Calculated properties

Formula	Symmetry	Case	Functional	Remark	Result	experiment
Mo1 Nb3 W4	I4/mmm	-	r²SCAN	-	lattice constant a 4.536 Å; lattice constant c 25.74 Å; density 13.92 g/cm³; mean distance to the nearest neighbour 2.773 Å; shortest distance from Nb to its first shell of neighbours 2.762 Å; longest distance from Nb to its first shell of neighbours 2.800 Å	-
Mg1 Ni2 O5	Cmcm	FM	r²SCAN	-	lattice constant a 3.735 Å; lattice constant b 10.52 Å; lattice constant c 10.32 Å; density 3.632 g/cm³; mean distance to the nearest neighbour 1.771 Å	-
Cd1 F4 Pb1	P4/mmm	under an applied pressure of 15 GPa	HSE	-	lattice constant a 3.802 Å; lattice constant c 5.587 Å; density 8.135 g/cm³; mean distance to the nearest neighbour 2.315 Å; shortest distance from F to its first shell of neighbours 2.291 Å; longest distance from F to its first shell of neighbours 2.688 Å	-
Sr2CrNbO6	C2/m	spins ferromagnetic	GGA-PBEsol	-	lattice constant a 9.593 Å; lattice constant b 5.535 Å; lattice constant c 5.557 Å; density 5.745 g/cm³; mean distance to the nearest neighbour 2.083 Å; β of the conventional cell 125.4 °	-
Ca1 Mg5 Se6	C2/m	-	HSE	-	lattice constant a 6.789 Å; lattice constant b 11.77 Å; lattice constant c 6.785 Å; density 4.129 g/cm³; mean distance to the nearest neighbour 2.702 Å; β of the conventional cell 109.5 °	-
Mg3Hg2STe4	R3m	+3% uniaxial strain along [1-100]	HSE	-	lattice constant a 4.584 Å; lattice constant c 54.69 Å; density 5.200 g/cm³; mean distance to the nearest neighbour 2.730 Å; shortest distance from Te to its first shell of neighbours 2.772 Å; longest distance from Te to its first shell of neighbours 2.837 Å	-
orthorhombic copper germanium selenide	Imm2	-	r²SCAN	-	lattice constant a 3.987 Å; lattice constant b 11.72 Å; lattice constant c 5.539 Å; density 5.600 g/cm³; mean distance to the nearest neighbour 2.386 Å; shortest distance from Ge to its first shell of neighbours 2.375 Å	a = 5.589, c = 5.485 Å (298 K, on the paper's own axes), density = 5.57 g/cm³
C₄H₆Se	C2/c	-	r2SCAN+D3(BJ)	doubtful: two programs disagree under rVV10	lattice constant a 20.31 Å	-
C₆H₄Br₂O₂S	Pc	-1% equibiaxial strain in (001)	r2SCAN+D3(BJ)	-	lattice constant a 3.926 Å; lattice constant b 11.02 Å; lattice constant c 9.746 Å; density 2.498 g/cm³; mean distance to the nearest neighbour 1.342 Å; shortest distance from S to its first shell of neighbours 1.724 Å	-
Fe3Al4	I4/mmm	-	r²SCAN	-	lattice constant a 3.035 Å; lattice constant c 19.79 Å; density 5.018 g/cm³; mean distance to the nearest neighbour 2.512 Å	-
antimony monophosphide (SbP)	C2/m	-	r²SCAN	-	lattice constant a 11.83 Å; lattice constant b 3.201 Å; lattice constant c 6.140 Å; density 4.564 g/cm³; mean distance to the nearest neighbour 2.389 Å; β of the conventional cell 107.1 °	-
InAlSb2	R3m	-	r²SCAN	-	lattice constant a 4.501 Å; lattice constant c 22.07 Å; density 4.957 g/cm³; mean distance to the nearest neighbour 2.715 Å; shortest distance from Al to its first shell of neighbours 2.670 Å; longest distance from Al to its first shell of neighbours 2.726 Å	-
B1 N2 Sc1	C2/m	-1% [100] uniaxial strain	r²SCAN	-	lattice constant a 11.04 Å; lattice constant b 2.704 Å; lattice constant c 5.511 Å; density 3.751 g/cm³; mean distance to the nearest neighbour 1.640 Å; shortest distance from N to its first shell of neighbours 1.408 Å	-
Bi1 P1 S6 Sn1	R3	-1.5% equibiaxial strain in (0001)	r2SCAN+D3(BJ)	-	lattice constant a 6.158 Å; lattice constant c 17.75 Å; density 4.710 g/cm³; mean distance to the nearest neighbour 2.339 Å; shortest distance from S to its first shell of neighbours 2.229 Å; longest distance from S to its first shell of neighbours 2.274 Å	-
C₄H₈N₁₀O₈	P-1	under an applied pressure of 6 GPa	r2SCAN+D3(BJ)	-	lattice constant a 5.511 Å; lattice constant b 6.834 Å; lattice constant c 7.394 Å; density 2.259 g/cm³; mean distance to the nearest neighbour 1.194 Å; shortest distance from O to its first shell of neighbours 1.220 Å	C4H8N10O8 (P-1): a = 5.769, b = 7.321, c = 8.406 Å (single crystal, 296 K, single-crystal X-ray diffraction, on the paper's own axes)
Bi2 Ge3 Te6	R3m	+0.75% [11-20] uniaxial strain	r2SCAN+rVV10	-	lattice constant a 4.241 Å; lattice constant c 64.52 Å; density 6.915 g/cm³; mean distance to the nearest neighbour 2.933 Å; shortest distance from Bi to its first shell of neighbours 3.038 Å; longest distance from Bi to its first shell of neighbours 3.252 Å	unstrained Bi2 Ge3 Te6 (R3m): density = 7.15 g/cm³ (directly measured density); unstrained Bi2 Ge3 Te6 (R3m): a = 4.273 Å (powder X-ray diffraction)